monoclinic WBS4 [P21, monoclinic] by HSE06+D3 → calculated direct gap Eg^dir 2.45 eV, bandgap calculated with spin–orbit coupling (SOC) 2.18 eV, crystal density 4.86 g/cc, formation energy ΔEcp relative to the most competing phases 26 meV per atom
orthorhombic La2NiC [Cmcm, orthorhombic], (110) surface, spin polarization neglected by DFT-LDA → surface energy σ 0.94 J/m²
CaOsO3 [Pnma], no spin by r²SCAN → volume per atom 11.4 Å^3/atom
tetragonal SrGa2Te4 [I422, tetragonal] by r²SCAN+rVV10 → shear modulus G 18 GPa, Young's modulus 45 GPa
NbWC2 [P63/mmc], (10-13) surface by r²SCAN → WF 3.93 eV
orthorhombic AgCuWTe4 [I222, orthorhombic] by HSE → calculated direct gap Eg^dir 1.27 eV, bandgap calculated with spin–orbit coupling (SOC) 0.89 eV
Hg3Ti6N4 [R-3m] by GGA-PBEsol → crystal density 9.31 g/cc, formation energy ΔEcp relative to the most competing phases 14 meV per atom, DOS at EF 0.37 per eV per atom
orthorhombic HfCoSi [Pnma, orthorhombic] by r²SCAN → maximum on-site magnetic moment 0.80 μB, volume magnetization μ0M 0.22 T, modulus of the electron spin polarization P(EF) 16 %, energy gain of the FM state over the most stable alternative spin configuration 17 meV per magnetic atom
rhombohedral ScInTe2 [R-3m, rhombohedral], compare: mixture by GGA-PBEsol → PBEsol band gap 0.00 eV
tetragonal ZnAu2GeO4 [I-42d, tetragonal] by HSE → formation enthalpy -0.95 eV/atom
cubic Fe4GaS8 [F-43m, cubic] by HSE → calculated VBM–CBM gap 0.00 eV
orthorhombic ZrSn2 [Fddd, orthorhombic], (311) surface by r²SCAN → WF 4.16 eV
monoclinic Sr11CaGdBi11Cu12S36 [Pm, monoclinic], (11-1) surface by r²SCAN (remark: perhaps lowered by a distortion) → surface energy σ 0.47 J/m²
monoclinic CaHg3Cd3O6(OH)Cl [C2/m, monoclinic] by G0W0@r²SCAN → quasi-particle gap from single-shot GW 2.49 eV
AcAlO3 [Pm-3m] by HSE → calculated VBM–CBM gap 5.59 eV
monoclinic La4CdGa3 [Cm, monoclinic] by r²SCAN → formation enthalpy -0.56 eV/atom
Zr2Ge2SbTe [P4mm] by r²SCAN → magnetic moment 0.00 μ_B/atom
chalcostibite CuSbS2 [Pnma, orthorhombic] by r²SCAN+rVV10 → volume per atom 20.6 Å^3/atom; vs observed: volume 20.69 Å³/atom (diffraction)
LiSc4Al3 [P4/mmm] by r²SCAN → crystal density 2.85 g/cc, formation energy ΔEcp relative to the most competing phases 34 meV per atom, crystal binding energy relative to isolated atoms 3.90 eV/atom, DOS at EF 0.60 per eV per atom
Mn5FeCr6N12 [Cm] by r²SCAN → crystal density 6.12 g/cc, formation energy ΔEcp relative to the most competing phases 72 meV per atom, crystal binding energy relative to isolated atoms 4.75 eV/atom, DOS at EF 0.31 per eV per atom
orthorhombic Zr8Ga3Ge11AsTe [Amm2, orthorhombic] by r²SCAN → magnetic moment 0.00 μ_B/atom
monoclinic LaVO4, H at an interstitial site by r²SCAN, against HSE06's band edges → depth of the donor charge transition level from the CBM 1.37 eV, acceptor level above the VBM 4.81 eV, deepest defect level measured from the nearest band edge 1.37 eV, defect formation energy of the +1 hydrogen interstitial at the valence band edge with respect to gaseous H2 -2.34 eV
CsRb3 [P63/mmc] by r²SCAN → formation enthalpy 0.00 eV/atom
Mg2SiO4 [Fd-3m], interstitial Na by the study of a defect (r²SCAN, against HSE06's band edges, with one trapped carrier's self-interaction removed) → energy of formation of the defect with the Fermi energy at the gap centre, in the growth limit that favours it 5.35 eV, formation energy of interstitial Na at mid-gap, referenced to elemental Na 4.02 eV